DFT results

HSE predicts that Al_Hg (site 2 of 2) in CdHg3Zn4Te8 [#25] (1 in 6) (remark: doubtful: it includes the strain energy of another functional's geometry) has an energy of substitution of 0.42 eV.
r2SCAN+D3(BJ) predicts that an isolated sheet of ErHCl [#166] (2 layers) has a calculated Eg of 0.00 eV.
HSE gives Zr4NiGe(1 0 0) [#97] (6.5 Å film) a work function of 2.87 eV.
HSE gives the (010) surface of Bi2InS4Cl [C2/m] (7.8 Å film) a specific surface energy of 0.21 J m⁻².
r2SCAN+SOC predicts that TiNbMo4 [#65] (remark: doubtful: it includes the strain energy of another functional's geometry) has a ΔEf of -0.15 eV per atom.
r2SCAN+SOC gives MgZrRhIn(1 1 0) [#216] (9.3 Å film) a specific surface energy of 1.48 J m⁻².
PBEsol+DMFT predicts that Ag_Cu in 2H delafossite copper aluminum oxide (1 in 8) has a largest paramagnetic-state d-shell local moment at long times of 0.000 μB and a maximum short-time (τ = 0) d-shell moment of 0.365 μB.
vdW-DF-cx gives V_Ba^{×} (4-fold site) in Ba5BiAs2 [#140] (32-atom cell) a DOS near EF (about ±0.4 eV) of 0.328 states/eV per atom.
r²SCAN predicts that WTeO6 [#148] (remark: doubtful: two programs disagree under PBEsol) has an average nearest-neighbor distance ⟨dNN⟩ of 1.900 angstrom.
HSE gives V_O^{×} in LaTiO3 (lanthanum titanium trioxide) [#167] (30-atom cell, from the pure elements) (remark: doubtful: it includes the strain energy of another functional's geometry) an E_form of 5.48 eV.
GGA-PBEsol predicts that HfPdAu2 [#59] has a DOS near EF (about ±0.4 eV) of 0.389 states/eV per atom.
r2SCAN+SOC predicts that a neutral Te-on-Ti antisite (7-fold site) in Ti2Te3 [R-3] (30-atom cell) has a DOS near EF (about ±0.4 eV) of 0.759 states/eV per atom.
PET-OMat-S (machine-learned potential) predicts that V_Bi^{×} in MgMnBi2S4Cl2 [#12] (30-atom cell, from the pure elements) (remark: not the ground state) has an E_form of 1.51 eV.
LDA predicts that Te_I in Ac3O4I [#123] (1 in 4) (remark: doubtful: it includes the strain energy of another functional's geometry) has an energy of substitution of 2.43 eV.
GGA-PBEsol gives the (100) surface of LiCe2O3H [Immm] (8.6 Å film) a work function of 2.40 eV.
HSE gives RhPd [#156] a DOS near EF (about ±0.2 eV) of 1.076 states/eV per atom and a Fermi-surface average of vF of 3.786 10⁵ m/s.
r²SCAN gives Y3ScAg2(1 0 1) [#123] (6.8 Å film) a work function of 3.31 eV.
r2SCANh gives I substituting for Cl (site 5 of 6) in FrBrCl3 [P1] (1 in 18) a calculated maximum bandgap in the neighbourhood of the Fermi energy of 3.184 eV and a calculated occupied-unoccupied gap of 3.184 eV.
r²SCAN gives B_S (site 2 of 2) in Y4CSeS2 [#10] (1 in 8) an energy of substitution of 5.08 eV.
r²SCAN predicts that the (110) surface of NiTeO4 [Imma] (6.4 Å film) (remark: not the ground state) has a specific surface energy of 0.75 J m⁻².
OFR2 predicts that V_Mo^{×} (site 2 of 2) in WTiMo2Se8 [#25] (24-atom cell, from the pure elements) (remark: doubtful: it includes the strain energy of another functional's geometry) has an E_form of 4.82 eV.
r²SCAN gives Co5Pd3(11-20) [#160] (3.9 Å film) an average nearest-neighbor distance ⟨dNN⟩ of 2.386 angstrom, a z_max − z_min of the slab's atomic positions of 2.802 angstrom and a shortest interatomic distance d_min of 2.151 angstrom.
PBEsol+DMFT gives Y2Ir3Rh [#166] a largest paramagnetic-state d-shell local moment at long times of 0.030 μB, a maximum short-time (τ = 0) d-shell moment of 1.238 μB and a mass enhancement factor of 1.017.
LDA gives MgFe6Ge6 [#191] a DOS near EF (about ±0.4 eV) of 0.716 states/eV per atom, a spin polarization near EF of -27.66 % and a largest atomic spin magnetic moment of 2.043 μB. Measurements on it find an ordered moment of 1.59 μB (for Fe, powder neutron diffraction).
HISS gives CdZn3Se2Te2(11-20) [#156] (4.2 Å film) a calculated minimum direct energy gap of 3.749 eV.
HSE predicts that the (100) surface of KNa2VSe4 [I-42m] (7.5 Å film) has an average nearest-neighbor distance ⟨dNN⟩ of 2.542 angstrom, a z_max − z_min of the slab's atomic positions of 6.729 angstrom and a shortest interatomic distance d_min of 2.223 angstrom.
r²SCAN gives Ru2CoNi(11-20) [#166] (3.9 Å film) a magnetic moment of 1.13 Bohr magnetons per atom.
r²SCAN gives the (001) surface of Ti2Ni3 [Cmcm] (8.5 Å film) a work function of 4.32 eV.
LDA predicts that a neutral F vacancy (site 2 of 2) in Ba2AuTe2F2 [P-4m2] (28-atom cell, from the pure elements) (remark: doubtful: it includes the strain energy of another functional's geometry) has an E_form of 5.16 eV.
MACE-MPA-0 (machine-learned potential) gives a neutral S vacancy in Al2SSe2 [Imm2] (45-atom cell, from the pure elements) an E_form of 2.60 eV.
rVV10 gives a sheet of Zr2NbTe6 [C2/m] (2 layers) a DOS near EF (about ±0.2 eV) of 0.557 states/eV per atom.
HSE gives Cs2CaZn2S4 [#12] a Hill shear modulus of 18.03 GPa, a Hill Young's modulus EH of 45.03 GPa, a Poisson's ratio (Voigt–Reuss–Hill average) of 0.249, a polycrystalline longitudinal sound velocity of 3.740 km s⁻¹, a transverse sound velocity vt of the polycrystalline aggregate of 2.162 km s⁻¹ and an elastic Debye temperature θD of 238.1 K.